Computed values

When CaAl$_{2}$O$_{4}$ (calcium monoaluminate) (space group P2$_{1}$/m, No. 11) is calculated with DFT (LDA), the theoretical widest band gap in the vicinity of the Fermi level is 4.948 eV and the theoretical HOMO-LUMO gap is 4.948 eV.

When neutral V$_{O}$ (site 2 of 2) in K$_{2}$PbCr$_{2}$O$_{8}$ (space group R$\bar{3}$m, No. 166) (calculated in a cell of 26 atoms) is calculated with DFT (LDA), the theoretical widest band gap in the vicinity of the Fermi level is 1.690 eV and the theoretical HOMO-LUMO gap is 0.000 eV.

We ran HSEsol on a neutral Sc vacancy (site 2 of 2) in Sc2GaAl2N5 (space group R3m) (40-atom cell) and found that its theoretical widest band gap in the vicinity of the Fermi level is 1.690 eV and its theoretical HOMO-LUMO gap is 0.000 eV.

We ran HISS on Bi substituting for Rh in ZnRhF6 (space group R-3) (1 in 4) (remark: doubtful) and found that its theoretical widest band gap in the vicinity of the Fermi level is 2.390 eV.

We ran DD-r2SCANH on RbBaRhF6 (space group F-43m) and found that its theoretical widest band gap in the vicinity of the Fermi level is 7.762 eV and its theoretical HOMO-LUMO gap is 7.762 eV.

When undoped InS (orthorhombic, Pnnm) is measured, the band gap is 1.9 eV. We ran DFT-HSE06 on Rh$_{In}$ in orthorhombic indium(II) sulfide (Rh doping level: 6.25%) (remark: doubtful: it relaxed to a cell whose proportions differ from the given one's by over 8%) and found that its theoretical widest band gap in the vicinity of the Fermi level is 1.809 eV and its theoretical HOMO-LUMO gap is 1.809 eV.

We ran r2SCAN+SOC on neutral Ga$_{i}$ in Ga$_{3}$Al$_{2}$N$_{2}$P$_{3}$ (space group I$\bar{4}$m2, No. 119) (calculated in a cell of 50 atoms) and found that its theoretical widest band gap in the vicinity of the Fermi level is 0.356 eV and its theoretical HOMO-LUMO gap is 0.000 eV.

We ran DFT-HSE06 on C$_{N}$ in YTiNO$_{2}$ (space group I2$_{1}$2$_{1}$2$_{1}$, No. 24) (substituted fraction x = 1/8) and found that its theoretical widest band gap in the vicinity of the Fermi level is 1.247 eV, its theoretical HOMO-LUMO gap is 1.247 eV, its total magnetization of the cell is 1 Bohr magnetons and its maximum atom-resolved spin moment is 0.421 Bohr magnetons.

When undoped SiO2 (phase not stated) is measured, the band gap is 9.0 eV (300 K). When a neutral O vacancy (site 1 of 5) in SiO2 (space group Cmc21) (24-atom cell) is calculated with TASK, the theoretical widest band gap in the vicinity of the Fermi level is 7.540 eV and the theoretical HOMO-LUMO gap is 7.540 eV.

We ran RS-DDH on Pt$_{Hf}$ in HfGeO$_{4}$ (hafnium germanate) (space group I4$_{1}$/a, No. 88) (substituted fraction x = 1/4) and found that its theoretical widest band gap in the vicinity of the Fermi level is 4.144 eV and its theoretical HOMO-LUMO gap is 4.144 eV.

When PH$_{4}$Br (phosphonium bromide) (space group P4/nmm, No. 129) is calculated with HSE06+D3(BJ), the theoretical widest band gap in the vicinity of the Fermi level is 5.337 eV and the theoretical HOMO-LUMO gap is 5.337 eV.

When Si$_{Ge}$ in Ge$_{2}$N$_{2}$O (space group Cmc2$_{1}$, No. 36) (substituted fraction x = 1/16) is calculated with r2SCAN-L, the theoretical widest band gap in the vicinity of the Fermi level is 3.123 eV and the theoretical HOMO-LUMO gap is 3.123 eV.

We ran HSE06+D3(BJ) on Br$_{Se}$ (site 2 of 4) in ordered In$_{0.5}$Ga$_{0.5}$Se (space group P$\bar{6}$m2, No. 187) (substituted fraction x = 1/24) (remark: doubtful) and found that its theoretical widest band gap in the vicinity of the Fermi level is 1.008 eV.

We ran DFT-PBEsol on neutral V$_{S}$ in K$_{2}$HSBr (space group P2$_{1}$/m, No. 11) (calculated in a cell of 40 atoms) and found that its theoretical widest band gap in the vicinity of the Fermi level is 3.048 eV and its theoretical HOMO-LUMO gap is 3.048 eV.

When inverse Heusler Mn$_{2}$CoAl is calculated with PBE0 (remark: doubtful), the theoretical widest band gap in the vicinity of the Fermi level is 0.711 eV, the theoretical HOMO-LUMO gap is 0.711 eV and the maximum atom-resolved spin moment is 3.710 Bohr magnetons.

When neutral As$_{i}$ in InAl$_{2}$NAs$_{2}$ (space group I$\bar{4}$m2, No. 119) (calculated in a cell of 30 atoms) is calculated with DFT-PBEsol, the theoretical widest band gap in the vicinity of the Fermi level is 0.304 eV and the theoretical HOMO-LUMO gap is 0.000 eV.

We ran DFT-r2SCAN on a neutral O interstitial in BaHBr2 (space group P2/m) (32-atom cell) and found that its theoretical widest band gap in the vicinity of the Fermi level is 5.183 eV and its theoretical HOMO-LUMO gap is 5.183 eV.

When neutral V$_{O}$ (next to 1 Co and 1 Ge) in melilite Sr$_{2}$CoGe$_{2}$O$_{7}$ (calculated in a cell of 48 atoms) is calculated with r2SCAN+rVV10, the theoretical widest band gap in the vicinity of the Fermi level is 1.435 eV and the theoretical HOMO-LUMO gap is 1.435 eV.

We ran DFT-HSE06 on CsMg$_{4}$SbBi$_{2}$ (space group P4/mmm, No. 123) and found that its theoretical widest band gap in the vicinity of the Fermi level is 1.322 eV and its theoretical HOMO-LUMO gap is 1.322 eV.

We ran DFT (LDA) on a neutral S vacancy in Cd5S2Se3 (space group I-4m2) (30-atom cell) and found that its theoretical widest band gap in the vicinity of the Fermi level is 0.954 eV and its theoretical HOMO-LUMO gap is 0.954 eV.

When neutral K$_{i}$ in RbKPb$_{2}$I$_{6}$ (space group R3, No. 146) (calculated in a cell of 30 atoms) is calculated with sX-LDA, the theoretical widest band gap in the vicinity of the Fermi level is 2.431 eV and the theoretical HOMO-LUMO gap is 0.000 eV.

Experiment gives Mo2Se3Te (alloy, P63/mmc) an optical gap of 1.42 eV (1 layer, photoluminescence peak). We ran DFT-HSE06 on Mo2Se3Te (space group R3m) and found that its theoretical widest band gap in the vicinity of the Fermi level is 1.015 eV and its theoretical HOMO-LUMO gap is 1.015 eV.

We ran DFT-HSE06 on MgCdZn$_{2}$O$_{4}$ (space group I$\bar{4}$, No. 82) and found that its theoretical widest band gap in the vicinity of the Fermi level is 2.476 eV and its theoretical HOMO-LUMO gap is 2.476 eV.

When LiBaAs (space group P$\bar{6}$m2, No. 187) is calculated with DFT-HSE06, the theoretical widest band gap in the vicinity of the Fermi level is 1.231 eV and the theoretical HOMO-LUMO gap is 1.231 eV.

As measured, undoped AlSb (zincblende, F-43m) has a band gap of 1.6 eV (0 K). When W substituting for Al in AlSb (space group F-43m) (1 in 27) is calculated with DSH (remark: doubtful), the theoretical widest band gap in the vicinity of the Fermi level is 0.931 eV and the theoretical HOMO-LUMO gap is 0.931 eV.

We ran DFT-r2SCAN on In$_{Cd}$ (site 1 of 2) in Cd$_{3}$HgS$_{2}$Te$_{2}$ (space group Amm2, No. 38) (substituted fraction x = 1/12) and found that its theoretical widest band gap in the vicinity of the Fermi level is 0.331 eV and its theoretical HOMO-LUMO gap is 0.000 eV.

We ran DFT-HSE06 on InGa$_{6}$P$_{2}$As$_{5}$ (space group Imm2, No. 44) and found that its theoretical widest band gap in the vicinity of the Fermi level is 1.373 eV and its theoretical HOMO-LUMO gap is 1.373 eV.

When Zn$_{In}$ (next to 2 S and 2 Se) in AgIn$_{5}$S$_{4}$Se$_{4}$ (space group P$\bar{4}$2m, No. 111) (substituted fraction x = 1/10) is calculated with B1WC (remark: doubtful: the moment doesn't fit the electron count, so bands are partly filled on this k-mesh), the theoretical widest band gap in the vicinity of the Fermi level is 0.464 eV, the theoretical HOMO-LUMO gap is 0.000 eV, the total magnetization of the cell is 0.501 Bohr magnetons and the maximum atom-resolved spin moment is 0.120 Bohr magnetons.

We ran r2SCAN+D3(BJ)-ATM on Bi$_{Sn}$ in CdGa$_{2}$SnO$_{6}$ (space group C2/c, No. 15) (substituted fraction x = 1/4) and found that its theoretical widest band gap in the vicinity of the Fermi level is 0.901 eV and its theoretical HOMO-LUMO gap is 0.056 eV.

When neutral H$_{i}$ in PbBPO$_{5}$ (lead borophosphate) (space group P3$_{1}$21, No. 152) (calculated in a cell of 24 atoms) is calculated with DFT-HSE06, the theoretical widest band gap in the vicinity of the Fermi level is 5.397 eV and the theoretical HOMO-LUMO gap is 0.000 eV.

When a neutral S interstitial in In7GaSe6S2 (space group P3m1) (48-atom cell) is calculated with HSE06+D3(BJ), the theoretical widest band gap in the vicinity of the Fermi level is 1.412 eV and the theoretical HOMO-LUMO gap is 1.412 eV.

When Mn$_{Cu}$ in Y$_{3}$CuGeSe$_{7}$ (space group P6$_{3}$, No. 173) (substituted fraction x = 1/4) is calculated with DD-r2SCANH, the theoretical widest band gap in the vicinity of the Fermi level is 1.401 eV, the total magnetization of the cell is 6 Bohr magnetons and the maximum atom-resolved spin moment is 4.428 Bohr magnetons.